DFT results

1. alpha-Ga2O3 (space group R-3c): r²SCAN+rVV10 volume 9.6 Å³ per atom [experimental value: Ga2O3 (C2/m): volume 10.44 Å³/atom (273 K, diffraction)]
2. Li24FeNb7O32 (space group R3m): HSEsol energy of formation -2.45 eV per atom
3. hexagonal perovskite Ba5Nb4O15: r2SCAN meta-GGA depth of the self-trapped electron's level 0.93 eV, electron self-trapping energy 0.30 eV
4. 1T-GeTe2 (space group P-3m1): r²SCAN+rVV10 bulk modulus 29 GPa
5. Li2Mn3Si3O10 (space group C2/c): r²SCAN+U net moment 0.00 μB per atom
6. ZnGaAlO4 (space group P4122): r2SCAN meta-GGA net moment 0.00 μB per atom
7. Ba3Ge2Se7 (space group P21/c): r²SCAN+rVV10 volume 30.3 Å³ per atom
8. CuZn2GaS4 (space group I-42m): r²SCAN+rVV10 shear modulus 37 GPa, Young's modulus 97 GPa
9. V4O9 (space group Pnma): r²SCAN+U (remark: the magnetic order is undecided) largest atomic moment 0.68 μB, magnetisation 0.15 T, size of the spin polarisation at Fermi level 100 %, lead of parallel spins over the best other order 3 meV per magnetic atom
10. Sr2Rh2Ga (2 0 -1) surface (space group C2/c): r²SCAN+rVV10 work function 2.97 eV
11. ordered In0.75Al0.25As (space group I-42m): r2SCAN meta-GGA density 5.18 g/cm³, energy above competing phases 4 meV/atom, cohesive energy 3.23 eV/atom
12. La2Rh2In (space group P4/mbm): r²SCAN+rVV10 energy of formation -0.77 eV per atom
13. Rb2Se5 (space group P212121): a learned potential, on slabs that it relaxed and DFT didn't mean surface energy of the equilibrium shape, from slabs that a learned potential relaxed and DFT didn't 0.24 J/m², share of the equilibrium shape on its main form of face, from slabs that a learned potential relaxed and DFT didn't 26 %, flatness of the equilibrium shape, from slabs that a learned potential relaxed and DFT didn't 1.01, elongation of the equilibrium shape, from slabs that a learned potential relaxed and DFT didn't 1.03, sphericity of the equilibrium shape, from slabs that a learned potential relaxed and DFT didn't 0.91
14. Bi2Se2S (space group R-3m): r²SCAN+D4 energy of formation -0.45 eV per atom
15. Co2ZnSi (3 3 1) surface (space group Fm-3m), NM calculation: DFT (PBEsol) surface energy 2.17 J/m²
16. Cd2GeS4 (3 0 1) surface (space group I-42m): r2SCAN meta-GGA surface energy 0.37 J/m²
17. Cu15Au4Ga (space group P4/mmm): r2SCAN meta-GGA net moment 0.00 μB per atom
18. pyrite-type NiS2: r2SCAN meta-GGA density 4.42 g/cm³, energy above competing phases -52 meV/atom, cohesive energy 3.95 eV/atom [experimental value: density 4.45 g/cm³ (pycnometry)]
19. ordered inverse spinel Mg2TiO4: r2SCAN meta-GGA volume 10.7 Å³ per atom
20. Bi12GeO20 (space group I23): r²SCAN+rVV10 energy of formation -1.43 eV per atom
21. Ag16Hg8CrSi7O32 (space group P1): HSE06 hybrid DFT calculated band gap 1.06 eV
22. LiIrCu (space group C2/m): r2SCAN meta-GGA volume 12.6 Å³ per atom
23. Sb(SeO4)F3 (space group P212121): HSE06+D3 volume 14.8 Å³ per atom
24. crednerite CuMnO2: r²SCAN+rVV10 bulk modulus 136 GPa [experimental value: bulk modulus 116 GPa (monoclinic distorted delafossite, powder, synchrotron XRD in diamond anvil cell)]
25. Ca2Si5N8 (1 1 0) surface (space group Cc): r²SCAN+rVV10 semilocal electron affinity 1.79 eV, semilocal ionisation energy 5.52 eV
26. Co6Ge2B (0 1 1) surface (space group Amm2): r2SCAN meta-GGA adsorption energy of whole H2O in r2SCAN -0.57 eV
27. ThNi2Si2 (space group I4/mmm): r2SCAN meta-GGA energy of the cheapest swap of two unlike atoms 1.88 eV
28. Cr3AlC2 MAX phase: DFT (PBEsol) energy of formation -0.13 eV per atom
29. Ca3CoFe12Ti16O48 (space group P1): r²SCAN+U largest atomic moment 3.43 μB, magnetisation 0.63 T, lead of parallel spins over the best other order -3 meV per magnetic atom
30. Ca5BC4Cl3 (space group Cmcm): r²SCAN+rVV10 volume 19.0 Å³ per atom
31. Ba24Ge7O36(CO4) (space group I-4m2): r²SCANh net moment 0.00 μB per atom
32. kotulskite (PdTe) (space group P63/mmc): DFT (PBEsol) shear modulus 23 GPa, Young's modulus 65 GPa